DFT results

SrMn2As2 (P-3m1, #164) by RPBE → calculated band gap 0.1 eV
monoclinic La2Ti2O7, on the r2SCAN structure by HISS → calculated band gap 5.2 eV; vs measured: band gap = 3.8 eV (monoclinic perovskite)
CsTmCdTe3 (Cmcm), on the r2SCAN+rVV10 structure by PBE0 (remark: 4f levels left out) → calculated band gap 2.9 eV; vs measured: band gap = 2.01 eV (orthorhombic)
pyrite-type SiP2 by MS2 → calculated band gap 0.0 eV; vs measured: SiP2 (Pnma): optical gap = 2.06 eV (5.5 K, A-exciton photoluminescence)
BGO (Bi4Ge3O12) by HSEsol → calculated band gap 5.0 eV; vs measured: band gap = 4.1 eV (eulytite, 298 K, approximate)
NaCl-type TbN by HSEsol (remark: 4f levels left out) → calculated band gap 0.7 eV
CsSbSe2 (P21/c, #14), on the r2SCAN+rVV10 structure by QSGW with the vertex → calculated band gap 2.5 eV
Th3P4-type La3Te4, on the HSE06 structure by HSE06 with spin-orbit coupling → calculated band gap 0.0 eV
Cr2SiO4 (Fddd, #70) by revPBE+D3 (remark: D3 may have made this false) → calculated band gap 1.7 eV
Sr2Si5N8 (Pmn21, #31) by PBEsol → calculated band gap 3.2 eV; vs measured: optical gap = 4.4 eV (approximate, reflection spectrum)
cubic ZnSe by revPBE+D3 → calculated band gap 1.5 eV; vs measured: band gap = 2.7 eV (bulk)
Cu12Sb4S13 (I-43m) by PBE0 → calculated band gap 0.0 eV
LiZnN (F-43m, #216) by r2SCAN → calculated band gap 1.1 eV; vs measured: band gap = 1.98 eV (photoacoustic spectroscopy)
spinel CoCr2O4 (Fd-3m, #227) by RPBE → calculated band gap 0.8 eV; vs measured: band gap = 2.5 eV (single crystal, 10 K, optical conductivity onset from reflectivity)
cubic perovskite BaTiO3 by PBE → calculated band gap 1.8 eV; vs measured: band gap = 3.41 eV (thermal gap from high-temperature equilibrium conductivity (above 600 C), conductivity minimum vs PO2)
alpha-CsCl (Pm-3m, #221), on the r2SCAN+rVV10 structure by evGW0 → calculated band gap 8.7 eV; vs measured: band gap = 8.3 eV
β-CdTeO3 by HSEsol → calculated band gap 3.8 eV; vs measured: CdTeO3 (phase not stated): band gap = 3.9 eV (direct)
ilmenite NaBiO3 (R-3, #148), on the r2SCAN structure by G0W0@r2SCAN → calculated band gap 3.0 eV; vs measured: band gap = 2.53 eV
Ni3TeO6 (R3, #146) by r2SCAN+rVV10 → calculated band gap 1.7 eV; vs measured: optical gap = 2.6 eV (roughly, the onset of strong interband transitions, at 4.2 and 300 K, from optical transmittance, on a single crystal)
chalcopyrite CdSiP2 by r2SCANh → calculated band gap 2.1 eV; vs measured: band gap = 2.3 eV (chalcopyrite)
rhombohedral TiF3 by r2SCAN → calculated band gap 0.1 eV
α-BiB3O6 (C2, #5) by HSE06, corrected for spin-orbit coupling → calculated band gap 4.9 eV; vs measured: band gap = 4.55 eV (single crystal)
cotunnite-type PbBr2 (Pnma), on the r2SCAN+rVV10 structure by QSGW with the vertex → calculated band gap 5.2 eV; vs measured: band gap = 4.1 eV (8 K, two-photon excitation spectroscopy)
tetragonal BiOI, on the r2SCAN+rVV10 structure by B3LYP (remark: it relaxed far from the starting structure) → calculated band gap 2.7 eV; vs measured: band gap = 1.7 eV (matlockite, indirect, approximate value)
Y2C electride by r2SCAN+D3 → calculated band gap 0.0 eV; vs measured: band gap = 0 eV (metallic, no gap)
ZnAl2O4 spinel (Fd-3m), on the r2SCAN structure by HSE06 with spin-orbit coupling → calculated band gap 6.0 eV
zinc-blende AlAs by r2SCAN → calculated band gap 1.8 eV; vs measured: band gap = 2.16 eV
Y-211 (BaY2CuO5) by r2SCAN0 → calculated band gap 5.3 eV
inverse spinel CoGa2O4 (Imma, #74) by rev-vdW-DF2 → calculated band gap 0.0 eV; vs measured: CoGa2O4 (spinel, Fd-3m): optical gap = 3.55 eV (single crystal, ellipsometry)
TiOBr (Pmmn, #59) by B3LYP (remark: it relaxed far from the starting structure) → calculated band gap 2.4 eV; vs measured: band gap = 1.65 eV (bulk)
Cs2HfF6 (P-3m1) by r2SCAN, corrected for spin-orbit coupling → calculated band gap 8.2 eV
NaBa2Cu3S5 (C2/m, #12) by r2SCAN+rVV10 → calculated band gap 0.6 eV